Calculated properties

When YCrO3 (yttrium chromium oxide) [Pnma, #62] (under biaxial strain of +1% in the (100) plane) is calculated with DFT (PBE) (remark: not the ground state), the volume is 11.3 Å³/atom.

When SrSnBr4 [P4/nmm] (at 4 GPa) is calculated with optB88-vdW, the volume is 27.2 Å³/atom.

When DyMn2P2 [C2/c] is calculated with DFT (PBE), the volume is 16.0 Å³/atom.

When calcite-type GaBO3 (under biaxial strain of +1.2% in the (0001) plane) is calculated with PET-MAD-S 1.6 (machine-learned potential), the volume is 8.7 Å³/atom. Experiment gives unstrained GaBO3 (R-3c) a volume of 8.53 Å³/atom (100 K, diffraction).

We ran rigid-ion Morse (force field) on Ba2SnTiO6 (barium tin titanium oxide) [Pmm2, #25] (remark: doubtful) and found that its volume is 13.4 Å³/atom.

We ran PET-OMat-S (machine-learned potential) on Mg3Ag2S4 (magnesium silver sulfide) [P-43m, #215] and found that its volume is 22.7 Å³/atom.

We ran rev-vdW-DF2 on PtSeTe [P3m1, #156] and found that its volume is 22.6 Å³/atom.

We ran MACE-MPA-0 (machine-learned potential) on Ni6AuCu2Sn3 intermetallic [P-3m1, #164] (under biaxial strain of +1% in the (0001) plane) and found that its volume is 14.0 Å³/atom.

When WAl4 [I4/m] is calculated with SevenNet-0 (machine-learned potential), the volume is 15.2 Å³/atom.

We ran PET-OMAD-S (machine-learned potential) on Pb2SnTiO6 (lead tin titanium oxide) [P4mm, #99] (uniaxial strain ε = -3% along [100]) and found that its volume is 13.0 Å³/atom.

We ran DFT-LDA on Sr2MnReBi4 intermetallic [I-4m2, #119] and found that its volume is 26.6 Å³/atom.

When alpha-MnS (under biaxial strain of +2.4% in the (001) plane) is calculated with DFT (PBE) (remark: not the ground state), the volume is 17.2 Å³/atom. In the lab, unstrained MnS (Fm-3m) shows a volume of 17.82 Å³/atom (diffraction).